First-principles data

r2SCAN+D3(BJ)-ATM run on CsLuO2 (space group P63/mmc) finished: static dielectric constant = 16.4
GAM run on InSe3Y (space group Pnma, no. 62) (remark: doubtful: it includes the strain energy of another functional's geometry) finished: formation energy = -0.75 eV/atom
GGA-PBEsol run on HfTi5Mo2Ga4 (space group C2/m) (remark: without LO-TO splitting) finished: highest zone-center phonon = 303 cm-1
PET-MAD-S 1.6 (machine-learned potential) run on Ag2CaSe2 (space group P-3m1, no. 164) finished: shear modulus (Hill average) = 21.11 GPa, Young's modulus (Hill average) = 56.16 GPa, elastic constant C11 = 87.74 GPa, elastic constant C12 = 43.75 GPa, elastic constant C13 = 38.42 GPa, elastic constant C33 = 80.07 GPa
r²SCAN run on GeMoCSn (space group P-4m2) finished: volume = 19.0 Å³/atom
HSE06 run on ordered Nb2.5Ta0.5Sn (space group P-4m2, no. 115) (remark: doubtful: it includes the strain energy of another functional's geometry) finished: formation energy = -0.25 eV/atom
HSE06 run on CaGa3LiRu (space group R3m, no. 160) finished: density of states within about 0.4 eV of the Fermi level = 0.401 states/eV per atom, energy of mixing from Ca2RuGa3 and Li2RuGa3 in the R-3m structure = 2.834 meV/atom
HSE06 run on MoPt (space group P2_1/m, no. 11) (remark: doubtful) finished: mean Fermi velocity = 5.282 10⁵ m/s
optB88-vdW run on CaHOF (space group R3m), +1.6% biaxial strain in the (0001) plane finished: energy relative to the unstrained cell = 2.672 meV/atom, mean in-plane stress, positive in tension = 1.958 GPa
PET-OMAD-S (machine-learned potential) run on CdPt2Si2 (space group C2/m, no. 12) finished: lowest optical phonon at the zone centre (negative if imaginary) = 57.30 cm⁻¹
optB88-vdW run on GeHf2Te3 (space group P-3m1, no. 164) finished: density of states within about 0.2 eV of the Fermi level = 0.691 states/eV per atom
GGA-PBEsol run on CdF6NaRb (space group P312, no. 149), +4.5% [11-20]/[0001] shear strain finished: lowest optical phonon at the zone centre (negative if imaginary) = 41.85 cm⁻¹
MACE-MPA-0 (machine-learned potential) run on BaMg2O3 (space group Immm, no. 71) finished: formation energy = -2.72 eV/atom
HSE06 run on cadmium tin phosphide (space group I-42d, no. 122), constrained to the ZnSnP2 lattice finished: calculated smallest direct gap = 1.862 eV [experiment: unstrained CdSnP2 (I-42d): band gap 1.17 eV]
HISS run on Cd2MgSe3 (space group Cmc2_1, no. 36) finished: volume = 27.7 Å³/atom
GGA-PBEsol run on Ga2B2AsPSb2 (space group C2) (remark: doubtful: the gap is so narrow that the bands may be inverted) finished: hole mass (harmonic mean over directions) = 0.211 m_e
HSE06 run on Ag5Zn (space group P-6m2, no. 187) finished: density of states within about 0.2 eV of the Fermi level = 0.235 states/eV per atom
AM05 run on InSnZn2 (space group Fm-3m, no. 225) finished: density of states within about 0.2 eV of the Fermi level = 0.439 states/eV per atom
r²SCAN run on BaMgAg (space group I4/mmm) finished: formation energy = -0.18 eV/atom
GGA-PBEsol run on AsAuBaSr (space group F-43m, no. 216) finished: electron effective mass = 0.12 m_e
SCAN+rVV10 run on BGa2N2P (space group Imm2, no. 44) finished: volume = 11.5 Å³/atom
HISS run on BiLaO6Sr2 (space group R-3, no. 148) finished: calculated smallest direct gap = 5.273 eV, shear modulus (Hill average) = 55.36 GPa, Young's modulus (Hill average) = 144.0 GPa, elastic constant C11 = 224.2 GPa, elastic constant C12 = 102.0 GPa, elastic constant C13 = 68.80 GPa
GGA-PBEsol run on L12 GeMn3 (space group Pm-3m, no. 221), -2.4% strain applied along the [001] axis finished: volume = 11.6 Å³/atom
HSE06 run on NbWMo2 (space group Imm2) finished: density of states within about 0.2 eV of the Fermi level = 0.353 states/eV per atom, mean Fermi velocity = 8.761 10⁵ m/s
LDA+SOC run on AlMo3W2 (space group P4/mmm, no. 123) finished: calculated band gap = 0.00 eV
LDA run on NbPt2Zn (space group P4/mmm, no. 123) finished: formation energy = -0.37 eV/atom
HSE06 run on ordered Sc0.25Ga0.5Al0.25N (space group P2/m, no. 10) (remark: doubtful: it includes the strain energy of another functional's geometry) finished: formation energy = -0.87 eV/atom
r²SCAN run on C3Ta2WZr (space group R3m, no. 160), constrained to the Ta2NbWC3 lattice finished: resistivity at 300 K = 71.8 μΩ cm
optB88-vdW run on InAl3SbAs3 (space group P3m1), +1.5% biaxial strain in the (10-10) plane finished: energy relative to the unstrained cell = 4.372 meV/atom, mean in-plane stress, positive in tension = 1.712 GPa
HISS+SOC run on Rb2Ca2SbBi (space group P4mm), -1.5% uniaxial strain along [100] finished: calculated band gap = 1.59 eV
LDA run on IrPTe (space group P2_13, no. 198) finished: formation energy = -0.52 eV/atom
r²SCAN run on AuBaIn3 (space group I4mm, no. 107), +2% (110) biaxial strain, out-of-plane dimension fixed finished: density of states within about 0.2 eV of the Fermi level = 0.389 states/eV per atom, energy relative to the unstrained cell = 7.809 meV/atom, mean in-plane stress, positive in tension = 2.120 GPa